crystal & space group & case & functional & remark & result & lab value \\
\hline
TiNbCoSi$_2$ & I-4m2 & under 5 GPa pressure & SevenNet-0 (machine-learned potential) & - & lowest optical-branch frequency at the BZ center (negative for an imaginary mode) 30.02 cm^-1 & - \\
PbTiF$_6$ & Fm-3m & ε_[001] = -3%, uniaxial & r2SCAN meta-GGA & - & density ρ 3.885 g/cm³; mean nearest-neighbour distance 1.923 angstrom; minimum first-shell distance around F 1.851 angstrom; longest center-to-vertex distance in the F coordination polyhedron 1.872 angstrom; average transverse strain 0.296 % & - \\
SnPb$_3$Se$_2$Te$_2$ & R3m & - & r2SCAN meta-GGA & - & electron effective mass 0.14 m_0 & - \\
lithium oxide & Fm-3m & - & r2SCAN meta-GGA & - & V/N 7.9 Å³ per atom & volume = 8.23 Å³/atom (diffraction) \\
CdI2-type nickel dioxide & - & +3% shear deformation between [11-20] and [0001] & LDA (VWN) & - & theoretical band-gap energy 0.86 eV & - \\
lithium indium telluride & P-3m1 & ε_[11-20] = +1.5%, uniaxial & SOGGA11-X & - & theoretical minimum direct energy gap 2.997 eV; elastic strain energy 0.684 meV per atom; stress along the uniaxial loading direction (positive for tension) 0.566 GPa & unstrained LiInTe2 (tetragonal, I-42d): band gap = 1.5 eV (direct) \\
Os$_2$O$_5$ & C2/m & - & r2SCAN meta-GGA & - & K$_0$ 144 GPa & - \\
chalcopyrite MgSiSb$_2$ & - & - & DFT-LDA & - & V/N 29.0 Å³ per atom & - \\
LaTlSe$_2$ & R-3m & - & r2SCAN meta-GGA & - & theoretical band-gap energy 2.00 eV & - \\
NbMoSeTe$_3$ & P3m1 & -1.5% (0001) biaxial strain & rMGGAC & doubtful: the run may have ended in a false, metastable or unconverged electronic or spin state & magnetization M 0.00 μ_B/atom & - \\
HfTiMnNi & P4mm & - & r2SCAN meta-GGA & without LO-TO splitting & highest-frequency Γ mode without LO–TO splitting 317 cm^-1 & - \\
HfAu$_5$ & P-62m & - & HISS & without LO-TO splitting & highest-frequency Γ mode without LO–TO splitting 139 cm^-1 & - \\
Ti2PdTe3Se3 & R3 & - & vdW-DF3-opt2 & - & V/N 24.3 Å³ per atom & - \\
magnesium oxide & P4$_2$/mnm & ε_[110] = -1.5%, uniaxial & DFT (PBEsol) & without LO-TO splitting & highest-frequency Γ mode without LO–TO splitting 607 cm^-1 & unstrained MgO (rocksalt, Fm-3m): highest zone-centre phonon = 396.5 cm⁻¹ (single crystal, 295 K, infrared reflectance) \\
diniobium nitride & P6$_3$/mmc & - & HSE06 hybrid DFT & - & theoretical band-gap energy 0.00 eV & Nb2N (phase not stated): band gap = 0 eV (a metal, no gap) \\
KVCl$_6$ & F-43m & - & HSE06 hybrid DFT & - & cell length a 9.882 angstrom; density ρ 2.084 g/cm³; mean nearest-neighbour distance 2.403 angstrom & - \\
BaSrCl$_4$ & P4/nmm & 2:2 superlattice & DFT-LDA & - & formation energy per atom -2.95 eV/atom & - \\
Ca$_2$NiPd & Fm-3m & constrained to the Ca$_2$PtPd lattice & TPSS & - & DOS near E$_F$ (about ±0.2 eV) 0.445 states/eV per atom & - \\
KAlSiO$_4$ & I-4 & +2.4% (110) biaxial strain & HSE06 hybrid DFT & - & theoretical band-gap energy 6.24 eV & - \\
Na2Li2CaP2 & R-3m & - & r2SCAN meta-GGA & without LO-TO splitting & highest-frequency Γ mode without LO–TO splitting 410 cm^-1 & - \\
TiW$_2$Ga & P4/mmm & - & vdW-DF-cx & - & DOS near E$_F$ (about ±0.2 eV) 0.511 states/eV per atom; Fermi-surface average of v$_F$ 4.990 10⁵ m/s & - \\
PdBr$_4$ & I4$_1$md & - & PET-MAD-S 1.6 (machine-learned potential) & - & V/N 27.3 Å³ per atom & - \\
CuCNSe & R3m & - & r2SCAN meta-GGA & - & electron effective mass 0.55 m_0 & - \\
LaPd & Cmcm & - & r2SCAN meta-GGA & without LO-TO splitting & highest-frequency Γ mode without LO–TO splitting 120 cm^-1 & - \\